LaTaO$_4$ (space group P2/c) by r2SCAN meta-GGA => volume per atom 13.8 Å3/atom [measured: LaTaO4 (Cmc21): volume = 13.61 Å³/atom (diffraction)]
SrMnO$_2$ (space group Pnma) by r2SCAN+U => volume per atom 13.8 Å3/atom
BaAuTeF (space group P4/nmm) by r2SCAN+rVV10 => volume per atom 23.8 Å3/atom
HfNiPH (space group Pnma) by GGA-PBE => volume per atom 11.2 Å3/atom
CuC$_4$N$_3$ (space group C2/m) by r2SCAN+rVV10 => volume per atom 13.2 Å3/atom
TlPbAcSe$_6$ (space group I4cm) by r2SCAN meta-GGA => volume per atom 29.7 Å3/atom
Sr$_2$ZnSi (space group R3m) by r2SCAN meta-GGA => volume per atom 32.6 Å3/atom
KSrP (space group P4/nmm) by GGA-PBE => volume per atom 36.4 Å3/atom
Na$_2$NiFeO$_4$ (space group P2/m) by r2SCAN meta-GGA => volume per atom 10.0 Å3/atom
Rb2LiFeO4 (space group C2) by GGA-PBE => volume per atom 16.6 Å3/atom
Pb$_4$Cu$_3$MnO$_{12}$ (space group R3) by r2SCAN meta-GGA => volume per atom 12.0 Å3/atom
Ba$_3$P$_{14}$ (space group R32) by r2SCAN+rVV10 => volume per atom 26.2 Å3/atom [measured: Ba3P14 (P21/c): volume = 24.94 Å³/atom (diffraction)]
NaCo2S2 (space group P-3m1) by r2SCAN meta-GGA => volume per atom 16.9 Å3/atom
MgV$_2$O$_4$ (space group P1) by r2SCAN+U => volume per atom 10.7 Å3/atom [measured: MgV2O4 (Fd-3m): volume = 10.66 Å³/atom (diffraction)]
Hg$_4$SeS$_3$ (space group Pm) by r2SCAN+D4 => volume per atom 25.7 Å3/atom
Li$_9$Mg$_7$N$_8$ (space group F-43m) by r2SCAN meta-GGA => volume per atom 10.1 Å3/atom
Ra$_2$PbWO$_6$ (space group C2/m) by r2SCAN meta-GGA => volume per atom 16.7 Å3/atom
K$_3$I$_5$ (space group P4/mmm) by r2SCAN+rVV10 => volume per atom 47.8 Å3/atom
EuRhGa$_3$ (space group Cmcm) by r2SCAN meta-GGA => volume per atom 19.1 Å3/atom
BeClF (space group P212121) by r2SCAN meta-GGA => volume per atom 16.5 Å3/atom
Pb$_2$PtI$_6$ (space group C2/m) by r2SCAN+rVV10 => volume per atom 41.5 Å3/atom
TmHf$_5$NiSb$_2$ (space group Amm2) by r2SCAN meta-GGA => volume per atom 21.1 Å3/atom
cubic perovskite LiBaF$_3$ by r2SCAN meta-GGA => volume per atom 12.6 Å3/atom
BaSrHf2Te6 (space group Pmn21) by r2SCAN+rVV10 => volume per atom 32.4 Å3/atom